At the r2SCAN+rVV10 level, PbBi2S4 [Pnma] shows a formation enthalpy of -0.52 eV per atom.

According to MS2, α-VIr (remark: in its own antiferromagnetic order) has a total magnetic moment per atom of 0.00 μ_B/atom.

At the optB86b-vdW level, gamma'-molybdenum monocarbide shows a formation enthalpy of 0.00 eV per atom. Experimentally, MoC (phase not stated) has a formation enthalpy of -2 kcal/mol (298 K).

According to PBE+U, Li3NiCoMnO6 [C2, no. 5] (remark: the highest of several in any direction) has a LO phonon frequency at Γ of 641 cm-1.

At the PBE0 level, eitelite Na2Mg(CO3)2 shows a cell volume per atom of 10.5 Å³ per atom. In experiments on Na2Mg(CO3)2 (R-3), the volume is 10.52 Å³/atom (diffraction).

At the HSE06+D3 level, phase II caesium nitrate shows a cell volume per atom of 17.4 Å³ per atom. Experimentally, CsNO3 (P31) has a volume of 17.70 Å³/atom (diffraction).

According to AM05, cubic Laves phase HoRh2 has a lattice parameter a of 7.406 Å. When it is measured, a = 7.426 Å (C15 Cu2Mg type).

According to r2SCANh, wurtzite beryllium monoxide [P6_3mc, no. 186] has a lattice parameter a of 2.684 Å and a unit-cell parameter c of 4.359 Å. Experiment gives it a = 2.698, c = 4.377 Å (bromellite (zincite type), 299 K, X-ray diffraction).

According to revPBE+D3, dolerophanite (copper(II) oxysulfate) has a lattice parameter a of 9.382 Å, a lattice parameter b of 6.352 Å, a unit-cell parameter c of 7.662 Å and a beta of 122.04 degrees. In the lab, Cu2O(SO4) (C2/m) shows a = 9.355, b = 6.312, c = 7.628 Å (monoclinic dolerophanite, C2/m setting, x-ray diffraction, on the paper's own axes).

At the DFT-PBEsol level, BaGd2CuO5 [Pnma] shows a formation enthalpy of -2.73 eV per atom.

At the rev-vdW-DF2 level, AgBiP2Se6 [R-3, no. 148] shows a formation enthalpy of -0.16 eV per atom.

According to optB86b-vdW, Na2In2SiS6 [Cc, no. 9] has a calculated bandgap of 2.24 eV. In experiments on Na2In2SiS6 (Cc), the band gap is 3.27 eV (monoclinic).

At the DFT-HSE06 level, CsHoZnTe3 [Cmcm, no. 63] (remark: 4f levels left out) shows a calculated minimum direct band gap of 2.16 eV. Experimentally, CsHoZnTe3 (Cmcm) has a band gap of 2.12 eV (approximate value).

According to vdW-DF2, LaVO4 [P21/c] has a cell volume per atom of 14.9 Å³ per atom. In the lab, it shows a volume of 13.90 Å³/atom (293 K, diffraction).

At the PBE+D3 level, Co2MnGe [Fm-3m, no. 225] shows a formation enthalpy of -0.29 eV per atom. Experiment gives Co2MnGe (Fm-3m) a formation enthalpy of -126.4 kJ/mol (powder, 298 K, high-temperature direct synthesis calorimetry).

At the DFT-PBEsol level, alpha-dicobalt silicide shows a cell volume per atom of 10.2 Å³ per atom. Experimentally, it has a volume of 10.89 Å³/atom (diffraction).

According to revPBE, otavite (CdCO3) [R-3c] has an aggregate shear modulus of 28.9 GPa, a tensile modulus (isotropic) of 77.3 GPa, an aggregate Poisson's ratio of 0.337, a stiffness matrix element C11 of 145 GPa, a stiffness matrix element C12 of 73.4 GPa and a stiffness matrix element C13 of 55.2 GPa.

At the r2SCAN+D3 level, BiNbO4 [Pnna] shows an electronic contribution to the dielectric constant of 5.61.

At the vdW-DF3-opt2 level, Ba2CuTeO6 [C2/m, no. 12] (remark: in its own antiferromagnetic order) shows a total magnetic moment per atom of 0.00 μ_B/atom.

According to BEEF-vdW, K4Ge(P2S6)2 [C2/c] has a cell volume per atom of 28.4 Å³ per atom. In the lab, it shows a volume of 25.91 Å³/atom (293 K, diffraction).

According to vdW-DF-cx, Si2ON2 [Cmc21] has a lattice parameter a of 8.924 Å, a lattice parameter b of 5.497 Å and a unit-cell parameter c of 4.864 Å. In the lab, it shows a = 8.872, b = 5.492, c = 4.849 Å (diffraction, on the paper's own axes).

At the DFT-PBE level, BaCuB2O5 [C2, no. 5] (remark: in its own antiferromagnetic order) shows a total magnetic moment per atom of 0.00 μ_B/atom.

At the DFT-PBE level, full-Heusler Mn2VGa shows a total magnetic moment per atom of 0.49 μ_B/atom. Measurements on Mn2VGa (Fm-3m) find a saturation moment per atom of 0.45 μB (polycrystal, 5 K, SQUID VSM magnetisation).

At the RPBE level, MnSn2 [I4/mcm] shows a Mn spin magnetic moment m_s of 2.95 Bohr magnetons. In the lab, MnSn2 (I4/mcm) shows an ordered moment of 2.33 μB (tetragonal, for Mn, 4.2 K).